First-principles data

| compound | space group | case | method | remark | result | expt. |
|---|---|---|---|---|---|---|
| A15 trichromium silicide | - | - | PBEsol | - | lattice constant a 4.464 Å; ρ 6.870 g/cm3; mean NN distance 2.298 Å; distance from silicon to the closest atom in its first coordination shell 2.496 Å; maximum distance from Si to its first-shell neighbors 2.496 Å | a = 4.555 Å (A15), density = 6.52 g/cm³ (A15, pycnometric) |
| BrCd$_{4}$PTe$_{2}$ | Pmm2 | +2.4% strain along the [100] axis, no transverse cell relaxation | PW91 | - | hole conductivity effective mass (directional harmonic mean) 0.344 m0; E$_{strain}$ 3.513 meV per atom; stress along the uniaxial loading direction (positive for tension) 1.361 GPa | - |
| La$_{2}$Na$_{2}$O$_{10}$Zr$_{3}$ | I4/mmm | constrained to the Na$_{2}$La$_{2}$Ti$_{3}$O$_{10}$ lattice | B3LYP | - | theoretical energy band gap 5.1 eV | - |
| Pt$_{6}$Si$_{5}$ | P2$_{1}$/m | -2% axial strain in the [010] direction | PET-MAD-S 1.6 (machine-learned potential) | - | cell volume per atom 15 A^3/atom | - |
| β-tungsten silicide | - | - | PW91 | - | cell volume per atom 14 A^3/atom | WSi2 (I4/mmm): volume = 13.48 Å³/atom (diffraction) |
| C$_{3}$NbTa$_{2}$ | P$\bar{3}$m1 | - | LAK | doubtful: it includes the strain energy of another functional's geometry | formation energy -0.7 eV atom⁻¹ | - |
| MoS$_{4}$Sn | - | two-dimensional structure | optB88-vdW | - | average DOS within approximately ±0.2 eV of the Fermi level 0.400 states/eV per atom | - |
| AlSb (aluminium antimonide) | - | -3.6% (001) biaxial strain, out-of-plane dimension fixed | PET-MAD-S 1.6+D3(BJ) (machine-learned potential) | - | lowest optical phonon frequency at Γ (imaginary shown as negative) 336.9 cm-1 | - |